Simulation summary

HSE06@PBE run on ordered Sn0.75Ge0.25O2 [P2/m] finished: theoretical minimum vertical band gap = 2.299 eV
MS2 run on zinc-blende CdTe [F-43m] finished: theoretical minimum vertical band gap = 1.022 eV [experiment: band gap = 1.45 eV (cubic)]
PBE+D3(BJ) run on Se [P3121], (0001)-plane biaxial strain: +3%, cell clamped out of plane finished: theoretical minimum vertical band gap = 0.699 eV [experiment: unstrained Se (P3221): smallest direct gap = 1.95 eV (at an unstated temperature)]
PBE0 run on Ga3B2N5 [I-4m2] finished: theoretical minimum vertical band gap = 5.053 eV
PBE run on In2GaAlO6 [P-6m2], +1% biaxial strain in the (0001) plane finished: theoretical minimum vertical band gap = 1.843 eV
r2SCAN run on cubic perovskite RbGeI3 finished: theoretical minimum vertical band gap = 0.488 eV
rev-vdW-DF2 run on GeBr4 [P-43m], +3% (001) biaxial strain finished: theoretical minimum vertical band gap = 2.062 eV
HSE06+D3(BJ) run on ordered InP0.5As0.5 [R3m] finished: theoretical minimum vertical band gap = 0.827 eV
B3LYP run on Na3CuO3 [P42/mnm], -1.5% biaxial strain in the (110) plane finished: theoretical minimum vertical band gap = 3.062 eV
r2SCANh run on ordered SrHf0.5Zr0.5O3 [P4/m] finished: theoretical minimum vertical band gap = 5.047 eV
PBE0@PBE run on Ba2HfO4 [I4/mmm] finished: theoretical minimum vertical band gap = 6.000 eV
LDA run on Zn2TeS [P-4m2] finished: theoretical minimum vertical band gap = 0.687 eV
HSE06@PBE run on ordered Ga0.5Al0.5N [Pm], -0.75% (100) biaxial strain finished: theoretical minimum vertical band gap = 3.734 eV
PW91 run on Ca3Zr2HfO9 [P-3m1] finished: theoretical minimum vertical band gap = 3.502 eV
HSE06@PBE run on hexagonal Rb3Sb finished: theoretical minimum vertical band gap = 0.744 eV [experiment: Rb3Sb (β, Fm-3m): band gap = 1.0 eV]
GW (G0W0@PBE) run on ZrS3 [P21/m], lattice parameters set to TiS3 values (remark: doubtful: the step to a band edge, which was taken from another method's bands, may not hold here) finished: theoretical minimum vertical band gap = 1.010 eV [experiment: unstrained ZrS3 (ZrSe3 type, P21/m): smallest direct gap = 2.57 eV (single crystal, E perpendicular to b, optical absorption)]
r2SCAN+D3(BJ) run on ordered CdS0.2Se0.4Te0.4 [R3m] finished: theoretical minimum vertical band gap = 0.456 eV
r2SCAN run on ordered InTe0.25Se0.25S0.5 [Fmm2] finished: theoretical minimum vertical band gap = 0.217 eV
r2SCAN run on WMoS2Te2 [P-6m2] (remark: doubtful: the gap is so narrow that the bands may be crossed or inverted) finished: theoretical minimum vertical band gap = 0.361 eV
HSE06@PBE run on TaNbO5 [Cm] finished: theoretical minimum vertical band gap = 4.802 eV
GW (G0W0@PBE) run on HfSiC2 [P3m1] finished: theoretical minimum vertical band gap = 1.331 eV
r2SCAN run on CaNb2O6 [P42/mnm], (001)-plane biaxial strain: -3.6%, cell clamped out of plane finished: theoretical minimum vertical band gap = 2.818 eV
PBEsol run on ordered ZnIn0.5Al1.5O4 [R-3m] finished: theoretical minimum vertical band gap = 2.923 eV
HSE06@PBE run on KLaSiS4 [P21/m], +1.2% (001) biaxial strain finished: theoretical minimum vertical band gap = 3.968 eV
GW (G0W0@PBE) run on zinc-blende AlN, -1% (111) biaxial strain finished: theoretical minimum vertical band gap = 5.873 eV [experiment: AlN (F-43m): smallest direct gap = 5.93 eV (film, spectroscopic ellipsometry)]
HSE06 run on ScPb2NbO6 [P4/mmm] finished: theoretical minimum vertical band gap = 2.361 eV [experiment: ScPb2NbO6 (alloy, Pm-3m): band gap = 3.2 eV (optical absorption edge)]
GW (G0W0@PBE) run on B1 PbSe finished: theoretical minimum vertical band gap = 0.486 eV [experiment: smallest direct gap = 0.29 eV (rocksalt, 300 K, direct)]
GW (G0W0@PBE) run on SrZnNF [P4/nmm] finished: theoretical minimum vertical band gap = 2.342 eV
PBE+D3 run on In2GaP3 [Imm2] finished: theoretical minimum vertical band gap = 0.778 eV
HSE06@PBE run on ordered In0.5Al0.5As [P3m1] finished: theoretical minimum vertical band gap = 1.186 eV
AM05 run on InS [Pnnm] (remark: doubtful: it relaxed to a cell whose proportions differ from the given one's by over 8%) finished: theoretical minimum vertical band gap = 1.494 eV [experiment: smallest direct gap = 2.58 eV (orthorhombic, single crystal, 10 K, optical absorption)]
PBEsol run on HfMoO5 [I4mm] finished: theoretical minimum vertical band gap = 0.959 eV